Calculated properties

Rb2NiTe2 (Immm), -1% uniaxial strain along [010] | AM05 | volume 33.4 Å^3/atom
Ti3Mo3C4Si2 (P3m1), on the lattice of Ti3Ta3C4Si2 | AM05 | calculated electronic band gap 0.00 eV
Mg₅Se₂Te₃ (Cm, monoclinic) | PBE | avg. NN distance at the Mg site (4 neighbors) 2.730 angstrom
Si₅P₆O₂₅ (R3̄, rhombohedral), +2.4% biaxial strain in the (0001) plane | PBE | (0001) out-of-plane strain -1.548 %
TiO₂ (Fm3̄m, cubic), on the lattice of HfO2 | PBE | calculated electronic band gap 0.96 eV; vs experimental value: unstrained TiO2 (I41/amd): optical gap 3.2 eV (the edge, not the first allowed direct transition, at room temperature, by optical absorption)
AlB₃N₃Sb (Pmm2, orthorhombic) | PET-OMAD-S (machine-learned potential) (remark: doubtful: it includes the strain energy of another functional's geometry) | formation energy -0.17 eV atom⁻¹
InAlAsBi (R3m, rhombohedral) | PBE+D3(BJ) (remark: doubtful) | elastic stiffness constant C44 20.40 GPa | ν (Hill average) 0.296 | vL (polycrystal) 3.694 km/s | speed of sound (shear waves, polycrystal) 1.990 km/s | Debye temperature from elastic constants 211.3 K
Pb₂WMoO₈ (I4̄, tetragonal), +3% biaxial strain in the (100) plane | PET-OMat-S (machine-learned potential) | strain energy per atom 5.943 meV per atom | average in-plane normal stress (+ tensile, − compressive) 1.869 GPa